Computed values

| compound | symmetry | system | measured | functional | remark | result |
|---|---|---|---|---|---|---|
| PbAl$_2$ZrO$_6$ | P-3m1, trigonal | - | - | r2SCAN meta-GGA | - | a 3.456 Å; c-axis lattice parameter 11.81 Å; mass density 6.096 g cm⁻³; mean nearest-neighbour (NN) spacing 1.928 Å |
| Ca6Se3TeS2 | C2/m | - | - | DFT-LDA | doubtful: it includes the strain energy of another functional's geometry | enthalpy of mixing ΔH$_{mix}$ from the R-3m end members Ca$_2$SeTe and Ca$_2$SeS 19.56 meV per atom |
| BaPbS$_2$ | Pm, monoclinic | in the unit cell of BaSnS$_2$ | - | HSE06 hybrid DFT | - | calculated E$_g$^dir 1.947 eV |
| Sn$_2$PbSiO$_8$ | Imm2, orthorhombic | - | - | DFT (PBEsol) | - | mass density 7.229 g cm⁻³; mean nearest-neighbour (NN) spacing 1.911 Å; a 6.645 Å; unit-cell edge length b 6.654 Å; c-axis lattice parameter 6.241 Å; average distance from the Pb site to its 6 nearest neighbors 2.141 Å |
| AgCuZnGeS$_4$ | I-4, tetragonal | - | - | HSE06 hybrid DFT | - | average volume per atom 20.3 Å³/atom |
| ordered Hf$_{0.5}$Zr$_{0.5}$Ge | R-3m, rhombohedral | - | - | r2SCAN meta-GGA | - | average volume per atom 20.2 Å³/atom |
| NiIn$_2$ | P4/mmm, tetragonal | - | - | SevenNet-0 (machine-learned potential) | - | average volume per atom 20.0 Å³/atom |
| Hf$_2$CrN | P6$_3$/mmc, hexagonal | - | - | r2SCAN+SOC | not the ground state | DOS within ~0.2 eV of E$_F$ 0.595 states/eV per atom; highest spin magnetic moment among all atomic sites 3.058 Bohr magnetons; magnitude of the largest atomic orbital magnetic moment 0.041 Bohr magnetons |
| Bi2O2Se | I4/mmm | -1.5% biaxial strain in the (110) plane | unstrained Bi2O2Se (I4/mmm): volume = 18.49 Å³/atom (diffraction) | DFT (PBEsol) | - | average volume per atom 17.8 Å³/atom |
| Pt2AuZn | Pmm2 | on the lattice of Pt2CuZn | - | HSE06 hybrid DFT | - | DOS within ~0.2 eV of E$_F$ 0.291 states/eV per atom; average electron speed at the Fermi level 8.983 10⁵ m/s |
| In$_2$Si$_2$S$_3$O$_3$ | P1, triclinic | -1% axial strain in the [001] direction | - | rev-vdW-DF2 | - | calculated E$_g$^dir 1.799 eV |
| Ga2Al2N3As | Cm | - | - | PET-OMat-S (machine-learned potential) | without LO-TO splitting | highest optical phonon frequency at Γ 647 cm^-1 |